Simulation summary

crystal; symmetry; case; experiment; functional; calculated band gap [eV]
O3-cobalt dioxide; -; -; -; r2SCAN meta-GGA; 0.00
HgCd2SnS4; I-4, No. 82; -; -; HSEsol; 1.47
LuY7C3N; R3m, No. 160; -; -; HSE06 hybrid DFT; 0.00
Ca5Mg4Y; P4/mmm; (110) surface, 10.9 Å film; -; HSE06 hybrid DFT; 0.00
BaSrAl4S8; C222; -; -; HSE06 hybrid DFT; 4.87
CuSrAs; -; (11-20) film, slab thickness of about 8 Å, indexed in the ordered cell, As atoms nearest the surface replaced with Bi; -; HSE06 hybrid DFT; 0.00
FeTi4 (100); I4/m, No. 87; slab thickness = 3.5 Å; -; HSE06 hybrid DFT; 0.00
In2AgMnSe2S2; Fmm2, No. 42; -; -; AM05; 0.00
lithium aluminum selenide (110); I-42d, No. 122; slab thickness = 6.2 Å; bulk LiAlSe2 (Pna21): band gap = 3.6 eV (powder, optical band gap); HSEsol; 3.28
In3Ag8 (110); C2/m, No. 12; slab thickness = 11.2 Å; -; HSE06 hybrid DFT; 0.00
In3Y4Mg; -; (100) film, ~10 Å thick ({110} of the parent cubic lattice); -; HSE06 hybrid DFT; 0.00
BaHg2; Imma; (110) surface, 8.6 Å film; -; HSE06 hybrid DFT; 0.00
GeGa2Te4; I-4, No. 82; -; -; B3PW91; 1.25
InAu4Sc2Mg; -; (11-20) film, around 12 Å thick, {110} surface in the parent cubic setting, substitutional Ga on the outermost In sites; -; HSEsol; 0.00
Co2VNb (110); P4/mmm, No. 123; slab thickness = 7.8 Å; -; N12; 0.00
Sr3Al2O6; I4/mmm; (101) surface, 11.0 Å film; bulk Sr3Al2O6 (Pa-3): band gap = 6.3 eV; PBEsol+D3(BJ); 2.27
AlAgRuTi (100); I-4m2, No. 119; slab thickness = 3.7 Å; -; AM05; 0.00
ScYCSe (11-20); R3m, No. 160; slab thickness = 7.1 Å; -; r2SCAN meta-GGA; 1.33
AgCu8; R-3; (10-11) surface, 11.3 Å film; -; HSE06 hybrid DFT; 0.00
GaAlS3; R3c; -; -; GW (G0W0 from PBE); 2.50
PdTiP; -; (001) film, slab thickness of about 11 Å, surface indexed in the ordered cell; -; WC; 0.00
NaAlSe2; C2/c; -; -; HSEsol; 3.48
In2PdZr (001); Cmcm, No. 63; slab thickness = 13.9 Å; -; HISS; 0.00
CoPd; P-3m1; (10-10) surface, 9.1 Å film; bulk Pd0.5Co0.5 (alloy): band gap = 0 eV (metallic, no gap); WC; 0.00